Calculated properties

PBEsol gives GaN5Sc2Y2 (Immm, no. 71) a volume of 12.3 Å³/atom.
LDA predicts that As2BiSb (R3m, no. 160) (uniaxial [1-100] strain of +1%, laterally clamped) has a lowest optical phonon at the zone centre (negative if imaginary) of 49.75 cm⁻¹.
PET-MAD-S 1.6+D3(BJ) (machine-learned potential) gives At2Cd (R-3m, no. 166) (at 2 GPa) (remark: without LO-TO splitting) a highest zone-center phonon of 133 cm-1.
PET-MAD-S 1.6 (machine-learned potential) gives SrMg2Sb2 (I4/mmm) a formation energy of -0.85 eV/atom.
HSE06 gives LiNOTi (Pmmn, no. 59) a calculated smallest direct gap of 2.236 eV.
r²SCAN+D3(BJ)+SOC gives B4Rh2Ta (Immm, no. 71) (-0.75% [001] uniaxial strain) a density of states within about 0.2 eV of the Fermi level of 0.207 states/eV per atom, an energy relative to the unstrained cell of 0.828 meV/atom and a uniaxial stress, positive in tension of -3.703 GPa.
As measured, KNbO3 (Amm2) has a formation enthalpy of -1336 kJ/mol (orthorhombic perovskite, powder, 298 K, oxide melt solution calorimetry with thermochemical cycle). r2SCAN gives orthorhombic perovskite potassium niobate a formation energy of -2.83 eV/atom.
HSE06 predicts that fergusonite lutetium niobate (C2/c, no. 15) (+2% (001) biaxial strain, out-of-plane dimension fixed) has a calculated band gap of 5.38 eV.
r²SCAN-L gives CdInLaSr (F-43m, no. 216) a calculated band gap of 0.00 eV.
r2SCAN predicts that ilmenite nickel titanate (+4.5% [1-100] uniaxial strain) (remark: not the ground state) has a lowest optical phonon at the zone centre (negative if imaginary) of 185.3 cm⁻¹.
AM05 predicts that AgAlCo2 (P3m1, no. 156) (-1% [1-100] uniaxial strain) has a magnetic moment of 0.80 μB/atom.
PET-OMat-S (machine-learned potential) predicts that K2NaSb (F-43m, no. 216) has a lowest optical phonon at the zone centre (negative if imaginary) of 69.37 cm⁻¹.